{"formula": "trigonal Cr3NbZr2N6", "sg": "P3m1", "xc": "DFT (PBEsol)", "density of states within about 0.4 eV of the Fermi level [states/eV per atom]": 0.423, "spin polarisation near the Fermi level [%]": 15.59, "largest spin moment on one atom [μB]": 2.368}
{"formula": "hexagonal Hf2Co3Si", "sg": "P6_3/mmc", "xc": "DFT (PBEsol)", "density of states within about 0.4 eV of the Fermi level [states/eV per atom]": 0.834, "shear modulus (Hill average) [GPa]": 99.83, "Young's modulus (Hill average) [GPa]": 258.6, "elastic constant C11 [GPa]": 391.5, "elastic constant C12 [GPa]": 103.4, "elastic constant C13 [GPa]": 131.4}
{"formula": "tetragonal LaCuSb2O7Cl", "sg": "P4/mmm", "case": "12 GPa", "xc": "WC", "remark": "doubtful: the average over energy may be far from the value at the Fermi level itself, and can even change the other way", "density of states within about 0.4 eV of the Fermi level [states/eV per atom]": 0.256}
{"formula": "MnFe3N4", "sg": "Amm2", "xc": "DFT (r2SCAN)", "density of states within about 0.4 eV of the Fermi level [states/eV per atom]": 0.694, "energy relative to the I-42m order [meV/atom]": -1.397}
{"formula": "C20H16Br4InS8Se8", "sg": "P-1", "case": "at 1 GPa", "xc": "BEEF-vdW", "density of states within about 0.4 eV of the Fermi level [states/eV per atom]": 0.067}
{"formula": "orthorhombic UIrPb2", "sg": "Immm", "xc": "LDA (VWN)", "density of states within about 0.4 eV of the Fermi level [states/eV per atom]": 1.713, "spin polarisation near the Fermi level [%]": 42.51, "largest spin moment on one atom [μB]": 2.393}
{"formula": "tetragonal UPd2Si2", "sg": "I4/mmm", "measured": "ordered moment 2.2 μB (for U, give or take 0.1, at 5 K, by neutron diffraction, on a single crystal)", "xc": "DFT (r2SCAN)", "density of states within about 0.4 eV of the Fermi level [states/eV per atom]": 1.123, "largest spin moment on one atom [μB]": 2.239}
{"formula": "orthorhombic In7Pb5", "sg": "Pmm2", "xc": "WC", "density of states within about 0.4 eV of the Fermi level [states/eV per atom]": 0.463}
{"formula": "SiSbTe3", "sg": "Cm", "xc": "vdW-DF-cx", "density of states within about 0.4 eV of the Fermi level [states/eV per atom]": 0.412}
{"formula": "MoSn4S8Se2", "sg": "P3m1", "xc": "r2SCAN+rVV10", "density of states within about 0.4 eV of the Fermi level [states/eV per atom]": 0.164}
{"formula": "hexagonal TiRu6Ge6", "sg": "P6/mmm", "xc": "r2SCAN+rVV10", "density of states within about 0.4 eV of the Fermi level [states/eV per atom]": 0.671, "spin polarisation near the Fermi level [%]": -21.20, "largest spin moment on one atom [μB]": 0.716}
{"formula": "MnPd3Ag4", "sg": "Immm", "case": "spins ferromagnetic", "xc": "DFT (PBEsol)", "density of states within about 0.4 eV of the Fermi level [states/eV per atom]": 0.344, "spin polarisation near the Fermi level [%]": -18.08, "largest spin moment on one atom [μB]": 3.942}